DFT results

formula & symmetry & case & method & result & experiment \\
\hline
LiCuCN$_{2}$ & Pccm & - & HSE06 & computed band gap 3.5 eV & - \\
InSCl & Pmmn & - & r2SCAN+rVV10 & conduction-band density of states effective mass 0.41 mₑ; effective electron mass m$_{n}$* in the direction of lowest mass 0.33 mₑ; electron effective mass in the heaviest direction 0.60 mₑ; vertical energy gap from the conduction band edge to the next band up 0.09 eV; hole DOS mass 2.28 mₑ; smallest principal effective mass of holes 0.35 mₑ & - \\
KSr$_{2}$Cu$_{2}$I$_{2}$ & P$\bar{6}$m2 & wavelength: 633, thickness: 10 & r2SCAN, for the best-conducting or the mean polarisation & ħω_p of the lowest plasmon (most conductive polarisation or polarisation average) 11.01 eV; photon energy for an interband contribution of 1 to the imaginary permittivity (light polarized along the best-conducting direction or polarization-averaged) 0.89 eV & - \\
ThTe$_{2}$I$_{2}$ & C2/m & - & r2SCAN+D4 & conduction-band density of states effective mass 1.51 mₑ; smallest vertical gap to the next band up among states near the conduction band edge 0.61 eV; effective electron mass m$_{n}$* in the direction of lowest mass 0.18 mₑ; electron effective mass in the heaviest direction 3.76 mₑ; vertical energy gap from the conduction band edge to the next band up 0.75 eV; hole DOS mass 4.68 mₑ & - \\
sodium hexafluoroscandate & Fm$\bar{3}$m & - & r2SCAN+rVV10 & wavenumber of the lowest optical phonon at the Γ point -142 cm^-1; highest phonon frequency at Γ with the non-analytical term correction 633 cm^-1 & - \\
LaRuSi$_{2}$ & P2$_{1}$/m & - & PBEsol & PBEsol orientation-averaged coefficient of linear thermal expansion α at 300 K in the full quasiharmonic approximation 7.8 ppm/°C; degree of compensation of positive thermal expansion by NTE modes at T = 300 K, calculated with PBEsol 0.0 % & - \\
MgAu$_{2}$Ga & Fm$\bar{3}$m & - & r²SCAN & mean atomic volume 17 Å³/atom & MgAu2Ga (P63/mmc): volume = 17.91 Å³/atom (297 K, diffraction) \\
SrTa2S4 & Imm2 & - & r²SCAN & mean atomic volume 21 Å³/atom & - \\
Ca$_{2}$AlVO$_{6}$ & R$\bar{3}$ & - & HSE06 & computed minimum vertical gap between the valence and conduction bands 2.93 eV & - \\
orthorhombic CaGe$_{2}$O$_{5}$ & - & - & r²SCAN & largest principal effective mass of holes 24.14 mₑ; separation ΔE between the top valence band and the next lower band at the hole band edge 0.11 eV; smallest vertical gap to the next band up among states near the conduction band edge 2.06 eV; minimum energy spacing between the highest and second-highest valence bands near the band edge 0.00 eV; energy separation between the CBM and the opposite-spin conduction band edge 0.00 eV; splitting between the spin-up and spin-down valence band maxima 0.00 eV & - \\
brannerite-type ZnV2O6 & C2/m & - & r2SCAN+rVV10 & formation energy from the elements -2.4 eV atom⁻¹ & - \\
TaVH$_{4}$ & P4/mmm & - & r²SCAN & ω$_{max}$(Γ) without LO-TO splitting 1392 cm^-1; lowest optic-mode frequency ω$_{opt}$,min 168 cm^-1; ν(H) for oscillation in unison with its own images 1259 cm^-1 & - \\